First-principles data

PET-OMAD-S (machine-learned potential) gives GaBP2 (P3m1, no. 156) (uniaxial strain ε = -1% along [1-100]) a V/N of 15 Å³/atom.

r2SCAN gives HfTi2V6Mn3 (Immm, no. 71) ((001) biaxial strain, ε = -3.6%) a V/N of 13 Å³/atom.

PET-OMAD-S (machine-learned potential) predicts that Ga5Al3N8 (P3m1) has a V/N of 11 Å³/atom.

MACE-MPA-0 (machine-learned potential) predicts that ScAlPAs (P3m1, no. 156) has a V/N of 25 Å³/atom.

HSE06 gives GaAl6P6As (R3m, no. 160) a V/N of 21 Å³/atom.

r2SCAN+D3(BJ) gives HfV3S3Se5 (Pm, no. 6) a V/N of 20 Å³/atom.

As measured, TlAlF4 (P4/mmm) has a volume of 14.36 Å³/atom (diffraction). LDA predicts that TlAlF4 (P4/mmm, no. 123) has a V/N of 13 Å³/atom.

r2SCAN predicts that BaSrCu2S2F2 (P4mm, no. 99) has a V/N of 18 Å³/atom.

TPSS gives ScInAlN3 (P3m1, no. 156) a V/N of 11 Å³/atom.

Measurements on VPd3 (I4/mmm) find a volume of 14.34 Å³/atom (diffraction). HSE06 gives D022 VPd3 (I4/mmm) (remark: doubtful: the run may have ended in a false, metastable or unconverged electronic or spin state) a V/N of 15 Å³/atom.

PET-OMat-S (machine-learned potential) gives Ti3Mo2Rh (P4/mmm, no. 123) a V/N of 15 Å³/atom.

Measurements on Pt3Ag (Pm-3m) find a volume of 14.83 Å³/atom (diffraction). SevenNet-l3i5 (machine-learned potential) predicts that L12 Pt3Ag (Pm-3m) has a V/N of 16 Å³/atom.

PBEsol predicts that Ba2SrZrAl2O9 (P-3m1, no. 164) has a V/N of 12 Å³/atom.

sX-LDA gives stannite Ag2ZnSiSe4 a V/N of 24 Å³/atom.

r2SCAN predicts that WRuNi2 (I-4m2) has a V/N of 13 Å³/atom.

r2SCAN+D4 predicts that In5As2Sb3 (R3m) (+0.75% biaxial strain in the (11-20) plane) has a V/N of 32 Å³/atom.

HSE06 gives Sn2SiC (P3m1, no. 156) (uniaxial strain ε = +2% along [0001]) a V/N of 21 Å³/atom.

rVV10 predicts that ZrMoS4 (Pm, no. 6) has a V/N of 20 Å³/atom.

HSE06 gives Pt5Ga (P-1) a V/N of 15 Å³/atom.

r2SCAN predicts that Li3TaSe4 (P-43m, no. 215) has a V/N of 31 Å³/atom.

AM05 predicts that Ag2ScBSe4 (I-4) has a V/N of 23 Å³/atom.

PET-OMat-S (machine-learned potential) predicts that W3Mo3Al2C4 (P-3m1, no. 164) has a V/N of 12 Å³/atom.

r2SCAN+SOC predicts that MgY3N (Pmmm) has a V/N of 24 Å³/atom.

When RbLiBr2 (Cmcm) at ambient pressure is measured, the volume is 31.56 Å³/atom (diffraction). PBEsol predicts that RbLiBr2 (Immm, no. 71) (at 4.5 GPa) has a V/N of 26 Å³/atom.

PET-MAD-S 1.6 (machine-learned potential) gives Rb2InBiI6 (R-3) (-2.4% biaxial strain in the (11-20) plane) a V/N of 46 Å³/atom.

As measured, FeB2 (P6/mmm) has a volume of 8.12 Å³/atom (diffraction). r2SCAN+SOC gives FeB2 (P63/mmc, no. 194) a V/N of 8 Å³/atom.

In the lab, TiS (R-3m) shows a volume of 14.86 Å³/atom (diffraction). r2SCAN-L predicts that TiS (P-6m2, no. 187) has a V/N of 15 Å³/atom.

PET-OMAD-S (machine-learned potential) gives chalcopyrite ZnSiN2 ((001) biaxial strain, ε = -1.2%) a V/N of 10 Å³/atom.

PET-OMat-S (machine-learned potential) predicts that Sr2Ca2As2S (I4/mmm, no. 139) has a V/N of 31 Å³/atom.

HSE06 gives MgZn2O3 (Immm) a V/N of 11 Å³/atom.

PET-MAD-S 1.6 (machine-learned potential) predicts that half-Heusler TiCoSb (F-43m) (+0.75% biaxial strain in the (001) plane) has a V/N of 17 Å³/atom.

LDA gives Ba2HfPdO6 (Fm-3m, no. 225) a V/N of 13 Å³/atom.